First-principles data

Crystal, Space group, Case, Theory, Remark, Result, experimental value
hcp Mg, -, +1.5% biaxial strain parallel to (0001), r2SCAN, doubtful, ΔE vs. the undeformed cell 3.155 meV/atom, -
rutile-type RhO2, -, under an applied pressure of 3 GPa, r2SCAN, -, volume per atom 10.2 Å3/atom, -
D022 NbAl3, I4/mmm, -, PET-OMAD-S (machine-learned potential), -, VRH shear modulus G 85.36 GPa; Young's modulus (Voigt–Reuss–Hill average) 205.1 GPa; max. Γ phonon freq. (computed cell) 378.1 cm⁻¹; Voigt-Reuss-Hill Poisson ratio ν_VRH 0.202; polycrystalline longitudinal sound velocity 7.038 km/s; vt (polycrystal) 4.303 km/s, -
antifluorite Li2O, -, +1.2% biaxial strain parallel to (111), GW (G₀W₀@PBEsol), -, calculated Eg (direct) 7.669 eV, -
TaSiC2, P-4m2, -, PET-OMAD-S (machine-learned potential), -, VRH shear modulus G 80.45 GPa; Young's modulus (Voigt–Reuss–Hill average) 213.8 GPa; C11 368.6 GPa; C12 87.88 GPa; C13 161.3 GPa; C33 318.9 GPa, -
ordered AlP0.5As0.5, P-4m2, +1% biaxial strain parallel to (001), PBEsol on HSE06 bands+SOC, doubtful, "in-plane averaged hole mobility μh (strained plane, T = 300 K) 146.5 cm2/V·s; component of the hole mobility tensor normal to the strained plane at 300 K 166.1 cm2/V·s", -
rutile GeO2, P42/mnm, -3.6% biaxial strain parallel to (001), GW (G₀W₀@PBE), -, calculated band gap 4.17 eV, "unstrained GeO2 (rutile, P42/mnm): band gap 4.68 eV"
Al3N2P, P3m1, -, PBE, -, calculated band gap 0.00 eV, -
HgNaF2, R-3m, -, r²SCAN+D3(BJ), -, density of states within about 0.2 eV of the Fermi energy 0.204 states/eV per atom; avg. Fermi velocity vF 4.493 10⁵ m/s, -
zinc-blende GaP, F-43m, -, PBEsol, without LO-TO splitting, highest optical phonon frequency at Γ 357 cm⁻¹, highest zone-centre phonon 364.2 cm⁻¹ (far-infrared ellipsometry)
marcasite-type FeP2, Pnnm, -, GW (G₀W₀@PBEsol), -, calculated band gap 0.53 eV, band gap 0.37 eV
zinc-blende HgS, -, -, PBEsol, -, VRH shear modulus G 15.85 GPa; Young's modulus (Voigt–Reuss–Hill average) 43.72 GPa; C11 71.35 GPa; C12 54.68 GPa; C44 24.34 GPa; max. Γ phonon freq. (computed cell) 271.1 cm⁻¹, "C11 81.3 GPa (cubic), C12 62.2 GPa (cubic), C44 26.4 GPa (cubic)"
ZrB2, P6/mmm, same cell size and shape as TiB2, PBEsol, -, "⟨dNN⟩ 1.948 Å; ⟨dNN⟩ (Zr site, 12-fold coordination) 2.360 Å", -
PbLi8O6, R-3, -, PBEsol, -, "wavenumber of the lowest-lying optical phonon at the Brillouin zone centre (negative if imaginary) 173.3 cm⁻¹; average κL at 300 K 3.624 W/(m·K); lattice thermal conductivity κ⊥ (normal to c) at 300 K 3.550 W/(m·K); phonon thermal conductivity along the c-axis at 300 K 3.773 W/(m·K); isotopically pure lattice thermal conductivity κ_pure at 300 K, averaged over x, y and z 3.629 W/(m·K)", -
B2 AlRu, Pm-3m, -, PBEsol, -, density of states within about 0.2 eV of the Fermi energy 0.773 states/eV per atom; avg. Fermi velocity vF 5.687 10⁵ m/s; VRH shear modulus G 116.9 GPa; Young's modulus (Voigt–Reuss–Hill average) 298.0 GPa; C11 342.0 GPa; C12 159.8 GPa, "shear modulus 106 GPa (polycrystal, experimental column of Table 8), Young's modulus 267 GPa (B2)"
matlockite-type BaFI, P4/nmm, -, rev-vdW-DF2, -, electron effective mass m* 0.48 m0, -
CaCS3, R-3c, -, PBEsol, -, volume per atom 22.2 Å3/atom, -
BAlP2, P-4m2, -, r2SCAN, -, harmonic mean of the directional hole effective masses 0.318 m0, -
NbWC2, Pmm2, -, PBEsol, -, "ρ_calc 11.58 g/cm³; ⟨dNN⟩ 2.198 Å; cell parameter a 2.843 Å; cell length b 2.955 Å; lattice constant c 5.137 Å; ⟨dNN⟩ (Nb site, 6-fold coordination) 2.251 Å", -
ordered AlSe0.5S0.5, R3m, -, PBEsol+D3(BJ), -, heat of formation -0.74 eV per atom, -
Ti2AlN, P63/mmc, -, PBE, -, density of states within about 0.2 eV of the Fermi energy 0.461 states/eV per atom, -
Sn2CuPd, P-3m1, -, r2SCAN, -, heat of formation -0.25 eV per atom, -
cristobalite-type BPO4, -, +1.5% biaxial strain parallel to (110), r2SCAN, -, cell parameter a 4.374 Å; lattice constant c 6.761 Å; ρ_calc 2.716 g/cm³; ⟨dNN⟩ 1.477 Å; strain component in the direction normal to (110) -0.604 %, "unstrained BPO4 (I-4): a = 4.33 Å (powder, X-ray diffraction); unstrained BPO4 (high-cristobalite type, I-4): density 2.802 g/cm³ (X-ray density)"
AuGa2, Fm-3m, -, WC, -, density of states within about 0.2 eV of the Fermi energy 0.311 states/eV per atom; avg. Fermi velocity vF 11.25 10⁵ m/s, -
AlWN2, P3m1, -, PBEsol, without LO-TO splitting, highest optical phonon frequency at Γ 769 cm⁻¹, -
beta-SiC, -, +2.4% axial strain along [110] at fixed cross-section, EDIP (force field), -, ΔE vs. the undeformed cell 7.906 meV/atom; applied uniaxial stress (σ > 0 for tension) 9.991 GPa, -
NaCl-type YS, -, -, PET-OMat-S (machine-learned potential), -, volume per atom 21.1 Å3/atom, volume 20.65 Å³/atom (diffraction)
hcp Ag, -, +0.5% biaxial strain parallel to (0001), PBEsol, -, "density of states within about 0.2 eV of the Fermi energy 0.290 states/eV per atom; avg. Fermi velocity vF 12.83 10⁵ m/s; intraband plasma frequency ωp (isotropic average) 9.004 eV; basal-plane Drude plasma energy ħω_p 8.976 eV; ħω_p,c 9.060 eV; product of resistivity and electron mean free path, averaged over directions 8.189 10⁻¹⁶ Ω m²", "unstrained Ag (Fm-3m): plasma energy 9.01 eV (Drude fit by eye to infrared optical constants), plasma energy 9.2 eV (Drude fit with constant interband permittivity), plasma energy 9.1 eV (Drude, interband term separate)"
ordered Ga0.5Al0.5As, R-3m, -, LDA, -, heat of formation -0.15 eV per atom, -
In2Bi, Fm-3m, -, PBEsol, -, "ρ_calc 7.285 g/cm³; ⟨dNN⟩ 3.190 Å; cell parameter a 7.368 Å; ⟨dNN⟩ (Bi site, 8-fold coordination) 3.190 Å", -
wurtzite AlN, P63mc, -1% biaxial strain in the (0001) plane, GW (G₀W₀@PBE), -, calculated band gap 5.99 eV, "unstrained AlN (wurtzite, P63mc): band gap 6.0 eV (300 K)"
CoCu2Al, P4/mmm, -, PET-OMAD-S (machine-learned potential), without LO-TO splitting, highest optical phonon frequency at Γ 327 cm⁻¹, -